Calculated properties

Formula; Space group; Case; experiment; Theory; Remark; Ionization potential [eV]
ordered Cd0.5Hg0.5Te (11-20) surface; #156; 4.6 Å slab; -; r²SCAN; -; 5.59
In2AsSb; P3m1; (11-20) surface, 8.9 Å film; -; GGA-PBEsol; -; 4.93
ordered GaSe0.5Te0.5; -; two-dimensional structure; -; r²SCAN; doubtful; 5.80
BiSbS3; -; sheet; -; GGA-PBEsol; -; 5.95
Y2Sc3N5 (100) surface; #12; 14.3 Å slab; -; GGA-PBE; -; 3.05
ordered Hf0.5Zr0.5O2 (010) surface; #7; 15.7 Å slab; -; r²SCAN; -; 7.59
In2AlAs2Sb; Imm2; (100) surface, 8.7 Å film; -; GGA-PBE; -; 4.86
ordered GeSe0.75Te0.25; -; Al_Ge (next to 2 Se and 1 Te) in a sheet, 1/16 substitution; -; HSE; doubtful: the k-mesh, or the interpolation on it, may be too coarse; 3.84
rhombohedral BN; -; two-dimensional structure, number of layers: 3; -; DFT-LDA; doubtful; 5.90
alpha-GeSe; #62; two-dimensional structure, number of layers: 3; GeSe (orthorhombic layered, Pnma): ionisation energy = 5.48 eV (XPS); rev-vdW-DF2; -; 4.72
BiCuSeO; P4/nmm; (100) surface, 4.0 Å film; -; GGA-PBE; -; 3.91
AlGaP2; P3m1; (11-20) surface, 7.8 Å film; -; DFT-LDA; -; 5.89
ScSbSeTe2; R3m; sheet, 2 layers; -; DFT-LDA; doubtful; 3.65
B6C3SeS2; -; neutral Se-on-S antisite in a sheet, 36-atom cell; -; HSE; doubtful; 5.11
β-Si3N4; P63/m; (0001) surface, 4.4 Å film; -; LAK; -; 6.01
Cd5S4Se; R3m; (11-20) surface, 8.5 Å film; -; r²SCAN; -; 6.20